Simulation summary

PET-MAD-S 1.6+D3(BJ) (machine-learned potential) run on A-La2O3, uniaxial strain ∥ [1-100]: +0.75% finished: volume = 16 Å³ per atom [experimental value: unstrained La2O3 (Ia-3): volume = 18.62 Å³/atom (diffraction)]
PBE0+SOC run on SnCdPb2S4 [R3m, no. 160] finished: volume = 25 Å³ per atom